vdW-DF-cx predicts that a (0001)-oriented film of Au$_3$Cu (~12 Å thick ({0001} of the parent hexagonal lattice)) has a work function of 5.38 eV.
DFT-r2SCAN gives MgAg$_3$ZnGa (1 0 0) (space group P2$_1$/m) (22.2 Å thick film) a specific surface energy of 1.01 J/m².
optB88-vdW predicts that Sc$_4$PSeS$_2$ (space group Imma) has a theoretical E$_{gap}$ of 0.00 eV.
In the lab, WMoS2Se2 (alloy, P63/mmc) shows an optical gap of 1.74 eV (nanostructure, UV-Vis absorbance). DFT (LDA) gives WMoS2Se2 (space group Pmm2) a theoretical largest eigenvalue gap in the neighborhood of the Fermi level of 0.671 eV and a theoretical gap between the highest occupied and lowest unoccupied levels of 0.671 eV.
rev-vdW-DF2 gives Al$_2$SnIBr$_5$ (space group P1) a theoretical E$_{gap}$ of 2.18 eV.
DFT-HSE06 predicts that orthorhombic lanthanum yttrium oxide (0 0 1) (space group Pnma) (8.8 Å thick film) has a VBM depth below vacuum of 6.02 eV.
DFT-HSE06 gives Ge$_9$C (11$\bar{2}$0) (space group R3m) (5.8 Å thick film) a theoretical E$_{gap}$ of 0.00 eV.
DFT-r2SCAN predicts that a neutral Vac$_{\mathrm{Se}}$ center (next to 3 Cd and 1 Zn) in Cd$_3$Zn$_2$Se$_4$Te (space group Imm2) (30-atom cell, μ$_i$ = μ$_i$(pure element)) has a defect formation energy of 2.90 eV.
rVV10 gives a two-dimensional (2D) nanosheet of Zr$_2$NbTe$_6$ (space group C2/m) (number of layers: 1) a work function of 4.83 eV.
WC gives InAl4P3Sb2 (space group R3m) (remark: doubtful: it includes the strain energy of another functional's geometry) a formation enthalpy of -0.29 eV atom⁻¹.
HSE12 gives Sc$_2$TiRu$_3$Si$_3$ (0 1 0) (space group Amm2) (5.8 Å thick film) a N(E) within ~0.2 eV of E$_F$ of 0.502 states/eV per atom.
DFT-PBEsol gives Al$_8$P$_5$As$_3$ (space group Pm) a directionally averaged hole effective mass (harmonic mean) of 0.315 m_0.